Formula, Space group, System, Method, Remark, Result, lab value
Co2NbSn, I4/mmm, -, PBEsol, the magnetic order is undecided, max. atomic moment 0.74 μ_B; volume magnetization μ0M 0.00 T; magnitude of the spin polarisation of the Fermi-level density of states 0.00 %; energy of the lowest non-ferromagnetic order relative to the ferromagnetic state -3 meV per magnetic atom, Co2NbSn (Fm-3m): saturation moment per atom 0.172 μB
Cd33Br64, R-3, -, r2SCAN+rVV10, -, E_form -0.94 eV per atom, -
LiGaAl2As2Se2, "P-4m2, #115", "light: 520, lifetime: 1, gap: G0W0, bands: semilocal", AMSET (on r2SCAN's bands), -, electron mobility (μe) of the cell's absorber 435.6 cm²/Vs; hole mobility in the cell 58.7 cm²/Vs, -
LuGa4, "I4/mmm, #139", -, r2SCAN, -, calculated bandgap energy 0.00 eV, -
SrMo2SnAs6, "P-3m1, #164", -, r2SCAN, -, E_form -0.17 eV per atom, -
SiS2, P21/c, -, vdW-DF-cx, -, average volume per atom 22.6 Å³/atom, SiS2 (I-42d): volume 21.34 Å³/atom (diffraction)
MgZn2Be2Te5, "R3m, #160", -, r2SCAN+rVV10, -, average volume per atom 26.8 Å³/atom, -
YMo, "P4/nmm, #129", -, r2SCAN, -, calculated bandgap energy 0.00 eV, -
Zn2(CO3)S, "Pmma, #51", -, r2SCAN+rVV10, -, ρ_calc 3.52 g/cc; E_compound − E_competing phases 171 meV per atom; cohesive energy Ec 4.51 eV per atom, -
Na4Mn3SiO7, P3, -, r2SCAN+U, -, average volume per atom 14.6 Å³/atom, -
In2AlN2, "Pmc21, #26", -, "PET-MAD, harmonic, on a structure that the potential relaxed and DFT didn't", -, "minimum optical mode frequency at Γ from a machine-learning force field (MLFF, imaginary modes negative) -3 cm⁻¹; MLIP highest zone-center phonon frequency without the non-analytical correction 796 cm⁻¹; minimum phonon frequency over cell-doubling q-points with a machine-learned interatomic potential (negative values denote imaginary frequencies) -4 cm⁻¹; upper limit of the phonon spectrum predicted by an ML potential 796 cm⁻¹", -
Ti3OsIr, "I4mm, #107", -, r2SCAN, -, ρ_calc 11.65 g/cc; E_compound − E_competing phases 11 meV per atom; cohesive energy Ec 6.64 eV per atom; D(EF) 0.35 per eV per atom, -
NaGaCr2O4, "R3m, #160", -, r2SCAN+U, -, E_form -2.06 eV per atom, -
Sc2GaTiO6, "R-3, #148", -, r2SCAN+U, -, calculated lowest direct bandgap 3.41 eV, -
Mg2W3Si4, "P21/c, #14", -, r2SCAN, -, average volume per atom 15.3 Å³/atom, -
CuFeRh2O5, "P-6m2, #187", -, r2SCAN+U, the magnetic order is undecided, net spin moment 0.19 μB/atom, -